Computed values

As measured, SSeSn (alloy, P-3m1) has a band gap of 1.59 eV (nanostructure, diffuse reflectance). With DD-r2SCANH, we obtain for monoclinic SSeSn in P2/m, No. 10 a computed band gap of 1.51 eV. With HISS+SOC, we obtain for trigonal Hg₂Pb₃S₆Zn in P3m1, No. 156 a computed band gap of 1.37 eV. With r2SCAN+SOC, we obtain for tetragonal NbSi₂V₂ in P4/mbm, No. 127 a computed band gap of 0.00 eV. Calculations on tetragonal CaCl₂I₂Rb₂ in I4/mmm, No. 139 (under 3 GPa pressure) with HSE yield a computed band gap of 5.56 eV. With HSE06+D3(BJ), we obtain for triclinic Br₂ClY in P1, No. 1 (constrained to the ScBr₂Cl lattice) a computed band gap of 4.53 eV. With HSE, we obtain for Mn2Fe2PdPt in P2/m (remark: not the ground state) a computed band gap of 0.00 eV. Calculations on tetragonal Mg₃Se₅Zn₂ in I4̄m2, No. 119 with PBEsol+D3 yield a computed band gap of 2.08 eV. Calculations on monoclinic Ga₂Ge₂STe in P2/m, No. 10 with HSE (remark: doubtful: the result may owe much to the strain of another method's geometry) yield a computed band gap of 0.64 eV. With HSE12s, we obtain for MgAg2Cu in I4/mmm (-2.4% biaxial strain in the (110) plane) a computed band gap of 0.00 eV. With DD-RSH-CAM, we obtain for cubic C₄CuGaN₄ in P4̄3m, No. 215 (uniaxial strain ε = +1.5% along [111]) a computed band gap of 7.37 eV. Calculations on tetragonal AlMoNi₆ in P4/mmm, No. 123 with HISS yield a computed band gap of 0.00 eV. With PBEsol0, we obtain for rhombohedral AsCd₂Li₂P in R3m, No. 160 a computed band gap of 1.51 eV. With WC, we obtain for tetragonal CaLiSn in I4/mmm, No. 139 a computed band gap of 0.00 eV. With AM05, we obtain for orthorhombic Al₂In₂NSb₃ in Pmm2, No. 25 a computed band gap of 0.00 eV. With GGA-PBEsol, we obtain for tetragonal HfHgPd in P4/nmm, No. 129 a computed band gap of 0.00 eV. With HSE, we obtain for rhombohedral Ga₃N₄Y in R3m, No. 160 a computed band gap of 2.49 eV.